r2SCAN+rVV10 predicts that Cr2 Te4 V1 in C2/m has a computed bandgap of 0.00 eV. r2SCAN meta-GGA gives Y5BS4 in I4/m an atomic volume of 21.0 Å³/atom. r2SCAN+rVV10 gives lithium metathiogermanate (Li2GeS3) in Cc an E_f of -1.03 eV/atom. r2SCAN+rVV10 predicts that As1 C2 Hf3 in P6_3/mmc has an atomic volume of 14.6 Å³/atom. HSE06 hybrid DFT gives Hg1 O4 Te1 in P2/c a computed bandgap of 2.87 eV. r2SCAN meta-GGA predicts that spinel nickel orthogermanate has a phonon MFP at 50% of cumulative κL at 300 K from the Boltzmann transport equation with r2SCAN of 197.1 nm and a r2SCAN BTE 4ph share of heat-carrying phonon scattering at T = 300 K of 3.0 %. r2SCAN meta-GGA gives LaNi2Zn5 in Immm a total magnetic moment per atom of 0.00 μB per atom. HSE06 hybrid DFT gives Cu1 In1 S1 Se1 in I2_12_12_1 a computed bandgap of 1.06 eV. Measurements on Cu1 In1 S1 Se1 (I-42d) find a band gap of 1.25 eV (powder, diffuse reflectance). r2SCAN meta-GGA predicts that magnesium thioaluminate (MgAl2S4) in Fd-3m has a compression modulus of 87 GPa. r2SCAN+rVV10 predicts that Ba1 O6 Sr5 in C2/m has an atomic volume of 17.6 Å³/atom. Boltzmann equation in the hybrid HSE06, with Mg's mass set to 112 gives Mg1 Na2 S4 Sn1 in I-4 (temperature: 300, mass of: Mg, mass: 112.0) a ⟨κl⟩ (300 K, BTE, HSE06, one element assigned a different mass) of 2.31 W/(m·K), a lattice thermal conductivity along the most conductive direction at 300 K from the Boltzmann transport equation (HSE06, atomic mass of one element changed) of 2.35 W/(m·K), a HSE06 Boltzmann-transport lattice thermal conductivity κl along the poorest-conducting direction at 300 K after mass substitution on one element of 2.24 W/(m·K), a lattice thermal conductivity anisotropy ratio κ_max/κ_min at 300 K (BTE, HSE06, one element's mass changed) of 1.05, a HSE06-BTE mean phonon thermal conductivity κph at 300 K with no isotope disorder and the mass of one element substituted of 2.33 W/(m·K) and a HSE06-BTE average phonon linewidth normalized by frequency at 300 K with mass substitution on one element of 3.37 %. ensemble Monte Carlo (on r2SCAN's valleys corrected by HSE06) gives wolframite-type indium orthoniobate (remark: with couplings borrowed from higher states) a v_drift (electrons, F = 300 kV/cm) of 0.50 10⁷ cm/s. r2SCAN+rVV10 predicts that O14 Rb3 V5 in P31m has a total magnetic moment per atom of 0.00 μB per atom. r2SCAN+D4 predicts that cadmium(II) hydroxide (Cd(OH)2) in P-3m1 has a min ω_opt(Γ) of 246 cm^-1, a maximum zone-center phonon frequency with LO-TO splitting of 3791 cm^-1 and an out-of-plane static dielectric constant of 4.76. G₀W₀@r2SCAN (with r2SCAN's spin-orbit coupling added) predicts that Mg3ZnSe4 in Pmn21 has a smallest direct bandgap in single-shot GW (G₀W₀) with spin–orbit effects of 4.06 eV and a computed Eg,dir − Eg (G0W0+SOC) of 0.00 eV. HSE06 hybrid DFT predicts that Ca5 Cu2 N4 in P4/ncc has a computed bandgap of 1.20 eV. r2SCAN meta-GGA predicts that the (10-11) surface of ScAl2B6 in P6/mmm has a surface energy σ of 1.80 J/m2. HSE06 hybrid DFT gives Ag1 Cl1 Hg1 Te1 in Pbam a computed Eg^dir of 1.65 eV. HSE06 hybrid DFT gives La(CN2)F in Cmcm a computed Eg^dir of 3.97 eV, a computed band gap with SOC of 3.97 eV, a ρ_calc of 4.96 g cm⁻³ and a decomposition energy ΔEd (compound minus competing phases) of -5 meV per atom. r2SCAN+D4 gives Sb3 Se2 Te1 in P-3m1 an atomic volume of 29.7 Å³/atom. r2SCAN, of the electrons alone, at long wavelengths predicts that chalcopyrite ZGP has an optical birefringence of 0.037 and an index of refraction (n) of 3.249. Measurements on ZnGeP2 (I-42d) find a size of the birefringence of 0.039 (single crystal, positive (ne > no)) and a refractive index of 3.09 (chalcopyrite). r2SCAN meta-GGA predicts that Sc4Ir2Pd in I4/mmm has a compression modulus of 107 GPa. a fit to the RPA's screening (on r2SCAN's bands) gives Bi4GeTe7 in P-3m1 a range-separation parameter of 1.16 Å⁻¹. r2SCAN+U, quasi-harmonic to first order gives Cu3MgV4O14 in P1 an αV/3 (300 K, r2SCAN+U) of -1.2 ×10⁻⁶ K⁻¹, a mean αL (r²SCAN+U, 300–1000 K) of 0.0 ×10⁻⁶ K⁻¹, a thermodynamic Grüneisen parameter at 300 K from r2SCAN with a Hubbard U correction of -0.10 and an isochoric thermal pressure coefficient γV at 300 K from r2SCAN with a Hubbard U correction of -0.24 MPa/K. Eliashberg theory (on r2SCAN's linear response, with PBEsol's spin-orbit correction) gives Hf1 Sc1 Si2 in Amm2 a γ (r2SCAN, with SOC correction if any) of 4.25 mJ/(mol K²), a r2SCAN superconducting critical temperature from the anisotropic Eliashberg equations with any spin–orbit coupling (SOC) correction applied of 0.0 K, a λep of 0.23, a superconducting transition temperature from isotropic Eliashberg theory of 0.0 K, a λep⟨(ħω)²⟩ in r²SCAN, including any correction for spin–orbit coupling of 205 meV² and a logarithmic average phonon frequency ω_log in r2SCAN, including any spin-orbit correction of 23.5 meV. r2SCAN meta-GGA predicts that La7 Rh5 in C2/m has an E_f of -0.69 eV/atom. r2SCAN+rVV10 gives A7 elemental phosphorus an elastic shear modulus of 66 GPa and a Young's modulus (Y) of 149 GPa. In the lab, P (plastic crystal phase) shows a shear modulus of 1.8 GPa. In the lab, P (white, I-43m) shows a Young's modulus of 4.61 GPa. r2SCAN meta-GGA predicts that Ti3 Zr1 in P6/mmm has an atomic volume of 19.0 Å³/atom. DFT (PBEsol) gives half-Heusler MgPtSb in F-43m (wavelength: 633, thickness: 10) a CIELAB b* of -16, a chroma C* of 19, a total solar absorptance of a smooth, flat surface of 42 %, a daylight transmittance at a film thickness of 10 nm of 62 %, a hyperbolic bandwidth of 0.00 eV and a reflectivity difference ΔR between polarisations at λ = 633 nm of 0 points. HSE06 hybrid DFT gives O9 Sb4 Zn1 in P2/c (temperature: 300) a lattice thermal conductivity along the c axis at 300 K (BTE, HSE06) of 4.30 W/(m·K). r2SCAN+rVV10 gives the (01-15) surface of In3Se2 in R-3m (remark: perhaps lowered by a distortion) a surface energy σ of 0.26 J/m2. Ziman's formula (on r2SCAN's electron-phonon coupling, with PBEsol's spin-orbit correction) predicts that As3 Bi4 Se1 in Pm has a phonon-limited TCR at 300 K (r2SCAN, including any SOC correction) of 0.340 % per K.